Simulation summary

According to DFT-PBEsol, BaTiO3 (Amm2) (-0.75% uniaxial strain along [001]) has a cell volume per atom of 12.8 Å^3/atom. In the lab, unstrained BaTiO3 (Amm2) shows a volume of 12.87 Å³/atom (diffraction).
According to CHGNet 0.3.0+D3(BJ) (machine-learned potential), tetragonal Sr$_{2}$SnZrO$_{6}$ (#123) (at 6 GPa) has a cell volume per atom of 13.6 Å^3/atom.
At the PET-MAD-S 1.6 (machine-learned potential) level, TiPt3Si4 (Pm) (-2.25% biaxial strain in the (001) plane) shows a cell volume per atom of 14.9 Å^3/atom.
According to PET-OMAD-S (machine-learned potential), hcp silver (+1% uniaxial strain along [0001]) has a cell volume per atom of 16.7 Å^3/atom. In the lab, unstrained Ag (P63/mmc) shows a volume of 17.81 Å³/atom (diffraction).
According to MS2, In3AlSbAs3 (P3m1) has a cell volume per atom of 28.2 Å^3/atom.
At the CHGNet 0.3.0 (machine-learned potential) level, half-Heusler TiPtSn (-3% biaxial strain in the (001) plane) shows a cell volume per atom of 19.9 Å^3/atom. Measurements on unstrained TiPtSn (F-43m) find a volume of 19.48 Å³/atom (diffraction).
At the PET-MAD-S 1.6 (machine-learned potential) level, tetragonal RbLiAu$_{2}$ (#123) shows a cell volume per atom of 23.1 Å^3/atom.
At the SevenNet-0 (machine-learned potential) level, monoclinic HfSi$_{2}$O$_{6}$ (#5) shows a cell volume per atom of 16.7 Å^3/atom.
According to GFN1-xTB (tight binding), monoclinic SnSi$_{3}$CGe$_{3}$ (#6) (+1% biaxial strain in the (001) plane) has a cell volume per atom of 20.4 Å^3/atom.
At the MEAM (force field) level, LiMg2 (P63/mmc) (+1% uniaxial strain along [0001]) shows a cell volume per atom of 21.8 Å^3/atom.
According to GFN1-xTB (tight binding), δ′-Ti2N (I41/amd) (-2.4% biaxial strain in the (001) plane) has a cell volume per atom of 12.0 Å^3/atom. As measured, unstrained Ti2N (I41/amd) has a volume of 12.58 Å³/atom (diffraction).
According to r2SCAN+rVV10, trigonal W$_{2}$S$_{3}$Se (#156) has a cell volume per atom of 18.7 Å^3/atom.
According to PBE+D3(BJ), trigonal HfSSe (#156) has a cell volume per atom of 23.0 Å^3/atom.
According to DFT-PBE, monoclinic IrRuNi$_{2}$Si$_{4}$ (#6) has a cell volume per atom of 13.2 Å^3/atom.
At the DFT-PBEsol level, trigonal MnVAsSb (#156) (at 2 GPa) shows a cell volume per atom of 16.7 Å^3/atom.
According to PET-OMat-S (machine-learned potential), monoclinic PtNiGeSi (#6) has a cell volume per atom of 14.2 Å^3/atom.
According to PET-OMat-S (machine-learned potential), rhombohedral Pd$_{3}$Ag$_{3}$Sn$_{2}$ (#166) has a cell volume per atom of 18.0 Å^3/atom.
At the MACE-MPA-0+D3(BJ) (machine-learned potential) level, orthorhombic InGaPAs (#25) (+1.5% biaxial strain in the (001) plane) shows a cell volume per atom of 24.6 Å^3/atom.
At the PBE+D3(BJ) level, W2MoS5Se (Cm) (+2% uniaxial strain along [010]) shows a cell volume per atom of 18.0 Å^3/atom.
According to PBE+U, NaMn2BiO4 (P4/nmm) has a cell volume per atom of 16.4 Å^3/atom.
At the DFT-PBE level, rhombohedral In$_{3}$AlO$_{6}$ (#146) shows a cell volume per atom of 11.9 Å^3/atom.
According to PET-OMat-S (machine-learned potential), cubic CaMgRb$_{2}$F$_{6}$ (#225) (-0.5% uniaxial strain along [001]) has a cell volume per atom of 16.0 Å^3/atom.
At the PBE+D3(BJ) level, monoclinic Bi$_{3}$SbSeTe$_{5}$ (#8) shows a cell volume per atom of 32.2 Å^3/atom.
According to DFT-PBE, EuSrO2 (P4/mmm) has a cell volume per atom of 16.9 Å^3/atom.
According to DFT-PBEsol, tetragonal selenium dioxide (#96) has a cell volume per atom of 14.0 Å^3/atom. In experiments on SeO2 (P42/mbc), the volume is 14.65 Å³/atom (173 K, diffraction).
According to PBEsol+D3, RbLiSO4 (P63) has a cell volume per atom of 14.8 Å^3/atom. Measurements on RbLiSO4 (P21/c) find a volume of 15.01 Å³/atom (diffraction).
According to SevenNet-0 (machine-learned potential), hexagonal GeSi$_{2}$C$_{3}$ (#186) has a cell volume per atom of 11.1 Å^3/atom.
At the DFT-PBE level, orthorhombic GeSi$_{2}$N$_{4}$ (#74) (+1.6% biaxial strain in the (001) plane) shows a cell volume per atom of 9.2 Å^3/atom.
According to DFT-r2SCAN, L12 AuAg3 (Pm-3m) has a cell volume per atom of 17.3 Å^3/atom.
At the PET-OMAD-S (machine-learned potential) level, tetragonal Li$_{2}$Ge$_{5}$ (#127) shows a cell volume per atom of 16.3 Å^3/atom.
According to DFT-PBEsol, In3GaSb2P2 (Cmm2) (at 3 GPa) has a cell volume per atom of 26.9 Å^3/atom.
According to SevenNet-l3i5 (machine-learned potential), rhombohedral MgScAlO$_{4}$ (#160) (+0.8% uniaxial strain along [11-20]) has a cell volume per atom of 11.1 Å^3/atom.